{"compound": "monoclinic ordered Ge0.5Si0.5O2", "space_group": "Pc, #7", "system": "+1% [010] uniaxial strain", "method": "GGA-PBEsol", "a [Å]": 5.030, "b [Å]": 7.130, "c [Å]": 5.145, "ρ_calc [g/cm3]": 2.964, "mean nearest-neighbour distance [Å]": 1.666, "minimum first-shell coordination distance d_min of O [Å]": 1.619}
{"compound": "calcio-olivine (Ca2SiO4)", "system": "-1.2% (010) biaxial strain", "method": "GGA-PBEsol", "a [Å]": 11.06, "b [Å]": 6.800, "c [Å]": 5.010, "ρ_calc [g/cm3]": 3.035, "mean nearest-neighbour distance [Å]": 1.827, "minimum first-shell coordination distance d_min of Si [Å]": 1.632, "experiment": "Ca2SiO4 (Pnma): a = 11.211, b = 6.753, c = 5.074 Å (diffraction, on the paper's own axes); unstrained Ca2SiO4 (γ, Pnma): density = 2.97 g/cm³ (298 K)"}
{"compound": "monoclinic In5GaSb6", "space_group": "Pm, #6", "system": "-1.2% [010] uniaxial strain", "method": "GGA-PBEsol", "a [Å]": 7.934, "b [Å]": 4.529, "c [Å]": 11.20, "ρ_calc [g/cm3]": 5.672, "mean nearest-neighbour distance [Å]": 2.762, "minimum first-shell coordination distance d_min of In [Å]": 2.796}
{"compound": "layered LiCoO2", "method": "GGA-PBE", "a [Å]": 2.848, "c [Å]": 14.01, "ρ_calc [g/cm3]": 4.955, "mean nearest-neighbour distance [Å]": 1.977, "minimum first-shell coordination distance d_min of Li [Å]": 2.107, "d_max from Li to its first coordination shell [Å]": 2.107, "experiment": "a = 2.817, c = 14.059 Å (powder), density = 5.16 g/cm³ (α-NaFeO2 type)"}